Calculated properties

According to GGA-PBEsol, ordered Sr0.5Ca0.5TaO3 (I-42m) ((110) plane strained biaxially by +1.5%) has an a-axis length of 5.618 Å, a cell length c of 8.168 Å, a D_calc of 7.546 g/cc, an average nearest-neighbor distance of 2.136 Å, a minimum first-shell distance around Ta of 2.001 Å and a maximum first-shell Ta–neighbour separation r_max of 2.043 Å.
When unstrained BN (P63mc) is measured, a = 2.549, c = 4.223 Å (X-ray diffraction). When unstrained BN (wurtzite, P63mc) is measured, the density is 3.49 g/cm³ (296 K). According to GGA-PBEsol, w-BN (P63mc) (+2% uniaxial deformation along [11-20]) has an a-axis length of 2.550 Å, a cell length c of 4.201 Å, a D_calc of 3.446 g/cc, an average nearest-neighbor distance of 1.559 Å, a minimum first-shell distance around B of 1.559 Å and a maximum first-shell B–neighbour separation r_max of 1.577 Å.
At the GGA-PBEsol level, ordered Al0.5Ga0.5VSe4 (C2) ((001) plane strained biaxially by +1.5%) shows an a-axis length of 7.825 Å, a unit-cell parameter b of 10.31 Å, a cell length c of 7.638 Å, a D_calc of 4.477 g/cc, an average nearest-neighbor distance of 2.302 Å and a minimum first-shell distance around Se of 2.278 Å.
At the DFT-LDA level, O6 Ti1 W1 Zn1 (Cm) shows an a-axis length of 9.495 Å, a unit-cell parameter b of 3.697 Å, a cell length c of 6.363 Å, a D_calc of 6.405 g/cc, an average nearest-neighbor distance of 1.822 Å and a conventional-cell β of 114.2 deg.
According to GGA-PBEsol, Fe6SnGe2Si3 (P3m1) (+1.2% uniaxial strain along [0001]) has an a-axis length of 4.971 Å, a cell length c of 7.647 Å, a D_calc of 6.933 g/cc, an average nearest-neighbor distance of 2.392 Å, a minimum first-shell distance around Fe of 2.360 Å and a maximum first-shell Fe–neighbour separation r_max of 2.503 Å.
According to r2SCAN meta-GGA, Pb5SSe4 (Immm) (+1.2% uniaxial strain along [001]) has an a-axis length of 4.308 Å, a unit-cell parameter b of 6.139 Å, a cell length c of 21.96 Å, a D_calc of 7.911 g/cc, an average nearest-neighbor distance of 3.053 Å and a minimum first-shell distance around S of 3.012 Å.
Measurements on HfO2 (phase not stated) find a density of 10.108 g/cm³ (X-ray diffraction). At the GGA-PBE level, tetragonal HfO2 shows an a-axis length of 3.589 Å, a cell length c of 5.228 Å, a D_calc of 10.38 g/cc, an average nearest-neighbor distance of 2.064 Å, a minimum first-shell distance around O of 2.064 Å and a maximum first-shell O–neighbour separation r_max of 2.064 Å.
When RuSe2 (Pa-3) is measured, a = 5.93 Å (C2 (pyrite type), diffraction) and the density is 8.25 g/cm³ (pyrite). According to PBE+D3(BJ), pyrite-type RuSe2 has an a-axis length of 5.939 Å, a D_calc of 8.213 g/cc, an average nearest-neighbor distance of 2.470 Å and a shortest Ru nearest-neighbor distance of 2.470 Å.